DFT results

| crystal | symmetry | system | lab value | theory | remark | calculated smallest direct gap [eV] |
|---|---|---|---|---|---|---|
| Ga$_{6}$P$_{5}$As | Pmm2 | - | - | HSE06@PBE | - | 2.085 |
| In$_{3}$Ga$_{2}$AlN$_{6}$ | Cm | - | - | PBE | - | 0.717 |
| Ga$_{2}$Al$_{2}$SiO$_{8}$ | Cm | - | - | PBEsol | - | 3.377 |
| tetragonal perovskite PbTiO$_{3}$ | - | uniaxial [100] strain of +3% | - | GW (G0W0@PBEsol) | - | 4.561 |
| CsTlCl$_{3}$ | Fm$\bar{3}$m | (001) in-plane biaxial strain of -3% | - | r²SCAN | - | 1.580 |
| herzenbergite (SnS) | - | - | smallest direct gap = 1.39 eV (alpha-SnS, orthorhombic Pnma, single crystal, 27 K, spectroscopic ellipsometry) | LDA | - | 0.598 |
| ordered Hg$_{0.5}$Zn$_{0.5}$Te | P3m1 | - | - | r²SCANh | - | 0.945 |
| InI | Cmcm | - | - | mBJ | - | 1.672 |
| ordered W$_{0.5}$Mo$_{0.5}$O$_{3}$ | P4/mmm | pressurized to 16 GPa | - | AM05+U | - | 0.428 |
| ordered Si$_{0.5}$Ge$_{2.5}$N$_{4}$ | Pm | under +1.5% shear between [010] and [001] | - | vdW-DF-cx | - | 2.569 |
| MoSSe | - | free-standing 2D crystal | - | HSE06 | - | 2.038 |
| Sc4InN5 | I4/m | +2% biaxial strain in the (001) plane | - | optB88-vdW | - | 1.601 |
| Al4GaP4Sb | Cm | -3% biaxial strain in the (001) plane | - | HSE06@PBE | - | 1.215 |
| InAlO3 | P63/mmc | at 3 GPa | - | rSCAN | - | 3.432 |
| Sr$_{2}$ZrTiO$_{6}$ | P4/mmm | - | - | HSE06 | - | 3.647 |
| ordered PbS$_{0.75}$Se$_{0.25}$ | Cmmm | - | - | PBE | - | 0.424 |
| ZrGeSi$_{2}$O$_{8}$ | C2/m | pressurized to 2 GPa | - | MS2 | - | 3.435 |
| Li2AuCl3 | P-3m1 | - | - | HSEsol | - | 3.267 |
| ordered Ge$_{0.25}$Si$_{0.75}$O$_{2}$ | C2/m | - | - | HSE06 | - | 6.282 |
| monoclinic HfO$_{2}$ | - | - | smallest direct gap = 5.61 eV (monoclinic, powder, 300 K, diffuse reflectance) | MS2 | - | 4.177 |
| ordered Ga$_{0.5}$Al$_{0.5}$N | P3m1 | +3% (0001) biaxial strain, out-of-plane dimension fixed | - | r²SCAN | - | 2.867 |
| SnSrTi$_{2}$O$_{6}$ | Fm$\bar{3}$m | - | - | PBEsol | - | 1.542 |
| beta-tridymite SiO$_{2}$ | - | - | SiO2 (P42/mnm): optical gap = 8.75 eV (single crystal, 290 K, optical absorption threshold) | PBE0@PBE | - | 7.977 |
| GaB5N6 | P-62m | -0.8% biaxial strain in the (11-20) plane | - | GFN1-xTB (tight binding) | doubtful: it relaxed to a cell whose proportions differ from the given one's by over 8% | 2.604 |